In experiments on Ge3 Zr5 (P63/mcm), a = 8.049, c = 5.613 Å (hexagonal Mn5Si3-type, powder, XRD Rietveld refinement). Within r2SCAN+rVV10, Ge3 Zr5 in P6$_3$/mcm is found to have a lattice parameter along the a axis of 8.064 angstrom and a unit-cell parameter c of 5.595 angstrom.

In the lab, P4O10 (R3c) shows a = 10.31, c = 13.3 Å (metastable rhombohedral, hexagonal axes). Within r²SCAN, H-form P$_4$O$_{10}$ is found to have a lattice parameter along the a axis of 10.610 angstrom and a unit-cell parameter c of 13.567 angstrom.

When OsB2 (Pmmn) is measured, a = 4.684, b = 2.871, c = 4.075 Å (on the paper's own axes). orthorhombic OsB2 in Pmmn was studied in optB86b-vdW, where its lattice parameter along the a axis equals 2.879 angstrom, its lattice constant b equals 4.692 angstrom and its unit-cell parameter c equals 4.089 angstrom.

When YbSe (Fm-3m) is measured, a = 5.66 Å (diffraction). rocksalt YbSe in Fm-3m was studied in BLYP, where its lattice parameter along the a axis equals 5.998 angstrom.

In experiments on CdFe2O4 (Fd-3m), a = 8.674 Å (cubic spinel, ceramic, 298 K, XRD). Within r2SCAN+D4, spinel CdFe$_2$O$_4$ is found to have a lattice parameter along the a axis of 8.688 angstrom.

When NbSi2 (P6222) is measured, a = 4.791, c = 6.588 Å (CrSi2 type). C40 NbSi2 in P6222 was studied in r2SCAN0, where its lattice parameter along the a axis equals 4.763 angstrom and its unit-cell parameter c equals 6.547 angstrom.

Experiment gives YFe2 (Fd-3m) a = 7.357 Å (C15 cubic Laves phase, 300 K, powder XRD). Within HSEsol, C15 YFe$_2$ is found to have a lattice parameter along the a axis of 7.418 angstrom.

Experimentally, Ta4AlC3 (P63/mmc) has a = 3.08, c = 23.7 Å (MAX phase). Ta4AlC3 in P63/mmc was studied in SCAN, where its lattice parameter along the a axis equals 3.072 angstrom and its unit-cell parameter c equals 24.538 angstrom.

Measurements on Ni2TiSn (Fm-3m) find a = 6.09 Å. Within AM05, Ni2TiSn in Fm-3m is found to have a lattice parameter along the a axis of 6.033 angstrom.

Experimentally, SnSe2 (P-3m1) has a = 3.81, c = 6.133 Å (hexagonal layered, powder X-ray diffraction). Within GGA-PBE, 1T-SnSe$_2$ is found to have a lattice parameter along the a axis of 3.872 angstrom and a unit-cell parameter c of 7.015 angstrom.

When Zn2GeO4 (R-3) is measured, a = 14.233, c = 9.526 Å (undoped, XRD Rietveld refinement). Within HSE06, Zn2GeO4 in R-3 is found to have a lattice parameter along the a axis of 14.314 angstrom and a unit-cell parameter c of 9.542 angstrom.

Experiment gives Be (P63/mmc) a = 2.27, c = 3.59 Å (hexagonal). Within vdW-DF2, Be in P6$_3$/mmc is found to have a lattice parameter along the a axis of 2.253 angstrom and a unit-cell parameter c of 3.539 angstrom.

As measured, Cs1 Er1 Se3 Zn1 (Cmcm) has a = 4.117, b = 15.816, c = 10.857 Å (153 K, diffraction, on the paper's own axes). Within r²SCAN, Cs1 Er1 Se3 Zn1 in Cmcm is found to have a lattice parameter along the a axis of 4.124 angstrom, a lattice constant b of 16.074 angstrom and a unit-cell parameter c of 10.878 angstrom.

In experiments on CoP2 (P21/c), a = 5.55, b = 5.54, c = 5.61 Å (powder, on the paper's own axes). CoP2 in P21/c was studied in GGA-PBEsol, where its lattice parameter along the a axis equals 5.476 angstrom, its lattice constant b equals 5.486 angstrom and its unit-cell parameter c equals 5.557 angstrom.

As measured, Sm2O3 (C2/m) has a = 14.16, b = 3.621, c = 8.84 Å (powder X-ray diffraction, on the paper's own axes). Within vdW-DF2, monoclinic Sm$_2$O$_3$ is found to have a lattice parameter along the a axis of 14.714 angstrom, a lattice constant b of 3.679 angstrom, a unit-cell parameter c of 9.069 angstrom and a β of 100.42 °.

In experiments on La3LuSe6 (Pnnm), a = 14.62, b = 17.574, c = 4.154 Å (single crystal, 193 K, single-crystal X-ray diffraction, on the paper's own axes). La3LuSe6 in Pnnm was studied in GGA-PBEsol, where its lattice parameter along the a axis equals 14.534 angstrom, its lattice constant b equals 17.471 angstrom and its unit-cell parameter c equals 4.133 angstrom.

Na2B8O13 in P21/c was studied in MS2, where its lattice parameter along the a axis equals 8.426 angstrom, its lattice constant b equals 17.785 angstrom, its unit-cell parameter c equals 6.511 angstrom and its β equals 95.75 °.

In the lab, MnSe2 (Pa-3) shows a = 6.417 Å (pyrite). pyrite-type MnSe2 in Pa-3 was studied in HSE06+D3 (remark: D3 may have made this false), where its lattice parameter along the a axis equals 6.325 angstrom.

As measured, VBO3 (R-3c) has a = 4.573, c = 14.32 Å (diffraction). calcite-type VBO$_3$ was studied in vdW-DF3-opt2, where its lattice parameter along the a axis equals 4.618 angstrom and its unit-cell parameter c equals 14.442 angstrom.

As measured, TmAu (Pm-3m) has a = 3.516 Å (CsCl type, 298 K). Within rev-vdW-DF2, CsCl-type TmAu in Pm-3m is found to have a lattice parameter along the a axis of 3.521 angstrom.

In experiments on Ag5 S4 Sb1 (Cmc21), a = 7.873, b = 12.467, c = 8.583 Å (diffraction, on the paper's own axes). Within BEEF-vdW, Ag5 S4 Sb1 in Cmc2$_1$ is found to have a lattice parameter along the a axis of 7.907 angstrom, a lattice constant b of 12.652 angstrom and a unit-cell parameter c of 9.169 angstrom.

Within AM05, Ba6SbB3S12 in P21/c is found to have a lattice parameter along the a axis of 12.859 angstrom, a lattice constant b of 21.016 angstrom, a unit-cell parameter c of 8.391 angstrom and a β of 101.78 °.

In experiments on LuPtBi (F-43m), a = 6.578 Å (single crystal, X-ray diffraction). Within HSE06+D3, half-Heusler LuPtBi in F-43m is found to have a lattice parameter along the a axis of 6.510 angstrom.

In the lab, Y3Al5O12 (Ia-3d) shows a = 12 Å (cubic). Within revPBE, YAG (Y$_3$Al$_5$O$_{12}$) in Ia-3d is found to have a lattice parameter along the a axis of 12.184 angstrom.

Experimentally, InN (P63mc) has a = 3.533, c = 5.693 Å (hexagonal). Within PBE0, wurtzite InN is found to have a lattice parameter along the a axis of 3.536 angstrom and a unit-cell parameter c of 5.700 angstrom.

Experimentally, Hg1 O4 S1 (Pmn21) has a = 6.581, b = 4.785, c = 4.821 Å (diffraction, on the paper's own axes). Within GGA-PBEsol, Hg1 O4 S1 in Pmn2$_1$ is found to have a lattice parameter along the a axis of 6.565 angstrom, a lattice constant b of 4.821 angstrom and a unit-cell parameter c of 4.870 angstrom.

Experimentally, PbSe (Fm-3m) has a = 6.124 Å (298 K). rocksalt PbSe was studied in revPBE, where its lattice parameter along the a axis equals 6.274 angstrom.

In experiments on CeB4 (P4/mbm), a = 7.198, c = 4.085 Å (D1_e (ThB4 type)). Within r²SCAN, CeB4 in P4/mbm is found to have a lattice parameter along the a axis of 7.178 angstrom and a unit-cell parameter c of 4.076 angstrom.

In experiments on KNO3 (Pnma), a = 6.431, b = 5.414, c = 9.166 Å (298 K, diffraction, on the paper's own axes). Within HSEsol, α-KNO$_3$ in Pnma is found to have a lattice parameter along the a axis of 6.337 angstrom, a lattice constant b of 5.376 angstrom and a unit-cell parameter c of 9.117 angstrom.

As measured, Ni2HfGa (Fm-3m) has a = 6.045 Å (diffraction). Within B3LYP, L21 Ni$_2$HfGa is found to have a lattice parameter along the a axis of 6.113 angstrom.

As measured, KHF2 (I4/mcm) has a = 5.67, c = 6.81 Å (tetragonal). Within r2SCAN0, alpha-KHF2 in I4/mcm is found to have a lattice parameter along the a axis of 5.592 angstrom and a unit-cell parameter c of 6.704 angstrom.

Measurements on MnWO4 (P2/c) find a = 4.823, b = 5.753, c = 4.992 Å (monoclinic wolframite, 1.5 K, diffraction, on the paper's own axes). Within revPBE+D3, wolframite-type manganese tungstate (remark: D3 may have made this false) is found to have a lattice parameter along the a axis of 4.753 angstrom, a lattice constant b of 5.759 angstrom, a unit-cell parameter c of 4.996 angstrom and a β of 91.07 °.